{"formula": "MnFeTe2", "sg": "P-4m2", "xc": "rVV10", "Poisson's ratio (Hill average)": 0.268}
{"formula": "MgLaPd2Al", "sg": "I-4m2", "xc": "MACE-MPA-0 (machine-learned potential)", "formation energy [eV per atom]": -0.75}
{"formula": "rock-salt TiC", "sg": "Fm-3m", "case": "uniaxially strained by -1% along [111]", "observed": "unstrained TiC (Fm-3m): a = 4.33 Å; unstrained TiC (cubic, Fm-3m): density 4.92 g/cm³ (theoretical)", "xc": "DFT (r2SCAN)", "lattice constant a [Å]": 4.320, "density [g/cm³]": 4.933, "mean distance to the nearest neighbour [Å]": 2.160, "shortest distance from C to its first shell of neighbours [Å]": 2.160, "longest distance from C to its first shell of neighbours [Å]": 2.160, "mean transverse strain [%]": 0.231}
{"formula": "Hf3Zr2TiAu3Cu3", "sg": "Cmm2", "xc": "SevenNet-0 (machine-learned potential)", "formation energy [eV per atom]": -0.32}
{"formula": "KPbF3", "sg": "Pmmn", "xc": "DFT (r2SCAN)", "remark": "doubtful", "electron effective mass [electron masses]": 0.80}
{"formula": "TiSi2C3", "sg": "P3m1", "case": "at 20 GPa", "xc": "DFT (LDA)", "calculated smallest direct gap [eV]": 1.167}
{"formula": "Au3AsTe4", "sg": "I-42m", "case": "+1.5% (001) biaxial strain", "xc": "v2-sregTM", "density of states within about 0.2 eV of the Fermi level [states/eV per atom]": 0.447}
{"formula": "GaB3Sb3As", "sg": "Pmm2", "xc": "PET-MAD-S 1.6 (machine-learned potential)", "elastic Debye temperature [K]": 416.2}
{"formula": "BaSrCdF6", "sg": "Imm2", "xc": "RS-DDH+SOC", "calculated smallest direct gap [eV]": 9.382}
{"formula": "Ga3B4P7", "sg": "I-4m2", "xc": "DFT-PBEsol", "volume [Å³ per atom]": 14.9}
{"formula": "rock-salt InAs", "sg": "Fm-3m", "case": "-1.5% uniaxial strain along [110]", "observed": "unstrained InAs (cubic, F-43m): band gap 0.36 eV (300 K)", "xc": "HISS", "calculated band gap [eV]": 0.00}
{"formula": "BaIn2", "sg": "Imma", "xc": "DFT-PBEsol", "volume [Å³ per atom]": 31.2}